{"formula": "GaAl5Sb5As", "sg": "Pmm2", "xc": "PET-MAD-S 1.6 (machine-learned potential)", "B_0 [GPa]": 53}
{"formula": "Fe", "sg": "I4/mmm", "case": "Mn at a substitutional site (MnFe), 1 in every 32 substituted", "xc": "PBE", "cell parameter a [angstrom]": 2.425, "c-axis lattice parameter [angstrom]": 3.663, "mean dopant–neighbour distance over the 12 closest atoms [angstrom]": 2.486, "relative variation of the volume per atom [%]": -0.020}
{"formula": "L10 NiFe(110)", "sg": "P4/mmm", "case": "5.2 Å thick layer", "xc": "PBEsol", "work function [eV]": 4.81}
{"formula": "Bi2InSbTe6", "case": "neutral vacant Bi site (VBi) (site 2 of 2) in a sheet, supercell size: 20 atoms", "xc": "PW91", "remark": "doubtful", "work function [eV]": 5.32}
{"formula": "h-WO3", "sg": "P6/mmm", "case": "neutral vacant O site (VO) (site 1 of 2), supercell size: 24 atoms", "xc": "PBEsol", "mean outward relaxation of the nearest neighbours around the defect [angstrom]": 0.172, "largest displacement magnitude among host-lattice atoms [angstrom]": 0.345}
{"formula": "A-Gd2O3(0001)", "case": "5.8 Å thick layer", "xc": "PBEsol", "highest spin magnetic moment among all atomic sites [Bohr magnetons]": 6.760}
{"formula": "ordered Sc0.8In0.2N(010)", "sg": "Immm", "case": "9.0 Å thick layer", "xc": "r2SCAN", "ionization potential [eV]": 4.00}
{"formula": "BiSbTe3", "sg": "C2/m", "case": "sheet, 1 layer thick", "xc": "HSE06@PBE", "ionization potential [eV]": 5.26}
{"formula": "LaScO3", "sg": "P2_1/m", "xc": "PBEsol", "formation enthalpy [eV/atom]": -3.56}
{"formula": "SrSnNCl", "sg": "R3m", "xc": "r2SCAN+D3(BJ)", "theoretical width of the largest electronic gap close to E_F [eV]": 1.886, "theoretical gap between the highest occupied and lowest unoccupied levels [eV]": 1.886}
{"formula": "fct FePt(110)", "case": "5.7 Å thick layer", "xc": "WC", "work function [eV]": 4.94}
{"formula": "W2MoTe3SSe2", "case": "sheet", "xc": "revTPSS", "hole eff. mass (directional harmonic avg.) [m_e]": 0.560, "enthalpy of mixing from the two-dimensional end members W2MoS4Se2 and W2MoTe4Se2 of the same structure type [meV per atom]": 17.04}
{"formula": "WSSe", "case": "neutral Se antisite on the S site (SeS) in a sheet, supercell of 36 atoms at an in-plane biaxial strain of -1%, chemical potentials of the pure elements", "xc": "PBE", "formation enthalpy [eV]": 0.38}
{"formula": "RuNi2Si6(001)", "sg": "Immm", "case": "5.8 Å thick layer", "xc": "PBE", "specific surface energy [J m⁻²]": 1.57}
{"formula": "ordered Cd0.25Zn0.75S", "sg": "P-43m", "case": "Sb atom occupying a Cd lattice site (SbCd), 1 in every 4 substituted", "xc": "PBEsol", "cell parameter a [angstrom]": 5.514, "mean dopant–neighbour distance over the 4 closest atoms [angstrom]": 2.682, "relative variation of the volume per atom [%]": 2.059}
{"formula": "hcp Al", "sg": "P63/mmc", "xc": "LDA", "DOS within ~0.2 eV of E_F [states/eV per atom]": 0.411, "mean Fermi speed [10⁵ m/s]": 15.22}
{"formula": "alpha-HAlO2(010)", "case": "5.7 Å thick layer", "xc": "PBEsol", "electron affinity (EA) [eV]": 2.81}
{"formula": "ZrTe2", "sg": "P-3m1", "expt.": "formation enthalpy -294.1 kJ/mol (powder, 298.15 K, fluorine combustion calorimetry)", "xc": "WC", "remark": "doubtful: it includes the strain energy of another functional's geometry", "formation enthalpy [eV/atom]": -0.90}
{"formula": "Li2S", "sg": "Immm", "case": "Bi atom occupying a S lattice site (BiS), +3.6% (110) epitaxial strain, dopant fraction 1/8", "xc": "PBEsol", "remark": "doubtful: the moment doesn't fit the electron count, so bands are partly filled on this k-mesh", "total spin magnetic moment of the cell [Bohr magnetons]": 0.781, "highest spin magnetic moment among all atomic sites [Bohr magnetons]": 0.348}
{"formula": "diamond (C)", "expt.": "shear modulus 540 GPa (diamond, 298 K, polycrystalline average), Young's modulus 1140 GPa (diamond), C11 1076 GPa (diamond, 300 K), C12 125 GPa (diamond, single crystal, 298 K, adiabatic), C44 578 GPa (diamond, single crystal, 298 K, adiabatic), Poisson's ratio 0.07 (diamond, indenter)", "xc": "r2SCAN", "polycrystalline shear modulus in the Voigt-Reuss-Hill approximation [GPa]": 547.5, "Young's modulus E in the Hill approximation [GPa]": 1169, "stiffness matrix element C11 [GPa]": 1108, "stiffness matrix element C12 [GPa]": 121.7, "stiffness matrix element C44 [GPa]": 586.9, "Hill-averaged Poisson ratio": 0.068}
{"formula": "Li3As(11-20)", "sg": "P6/mmm", "case": "6.8 Å thick layer", "xc": "PBE", "electron affinity (EA) [eV]": 3.28}
{"formula": "rhombohedral Sb", "sg": "R-3m", "case": "Si substituting for Sb, 1 in 32", "xc": "PBEsol", "remark": "doubtful: it includes the strain energy of another functional's geometry", "substitution energy [eV]": 0.58}
{"formula": "GaInO3", "sg": "R32", "expt.": "GaInO3 (β-Ga2O3 type, C2/m): band gap 3.3 eV (approximate)", "xc": "r2SCAN", "theoretical width of the largest electronic gap close to E_F [eV]": 2.319, "theoretical gap between the highest occupied and lowest unoccupied levels [eV]": 2.319}
{"formula": "Ca3CO", "sg": "Pm-3m", "xc": "PBE", "volume [Å³/atom]": 18.6}
{"formula": "GeSSe", "sg": "P3m1", "case": "sheet, 2 layers", "xc": "r2SCAN", "remark": "doubtful", "ionization potential [eV]": 5.71}
{"formula": "InAlAsSb", "sg": "P3m1", "case": "(11-20) surface, 13.0 Å film", "xc": "r2SCAN", "ionization potential [eV]": 5.14}
{"formula": "CoCrS2Br2", "case": "neutral Br antisite on the S site (BrS) (site 2 of 2) in a sheet, supercell size: 36 atoms", "xc": "PBE", "work function [eV]": 5.43}
{"formula": "ε-InSe", "sg": "P-6m2", "case": "sheet, 1 layer thick", "expt.": "InSe (layered, R3m): electron affinity 4.45 eV (few layers)", "xc": "PBE+D3(BJ)", "electron affinity (EA) [eV]": 4.37}
{"formula": "ordered ZnS0.8Te0.2(100)", "sg": "I-4m2", "case": "7.8 Å thick layer", "xc": "HSEsol", "remark": "doubtful: the cells may differ in a second way, such as a distortion that only some of them made, so their differences needn't come from the stated change", "electron affinity (EA) [eV]": 3.25}
{"formula": "In2O3(010)", "sg": "Pbcn", "case": "8.3 Å thick layer", "expt.": "In2O3 (Ia-3): ionisation energy 8.15 eV", "xc": "PBE0@PBE", "ionization potential [eV]": 8.00}
{"formula": "Cs2Pb2I5Br", "sg": "I4/mmm", "xc": "PET-OMAD-S+D3(BJ) (machine-learned potential)", "remark": "doubtful: the cell and its end members may not have kept one structure", "formation energy referenced to the Pm-3m phases of CsPbBr3 and CsPbI3 [meV per atom]": 1.180}
{"formula": "MnP-type PtSi(010)", "case": "9.0 Å thick layer", "xc": "RPBE", "remark": "doubtful: it includes the strain energy of another functional's geometry", "specific surface energy [J m⁻²]": 1.38}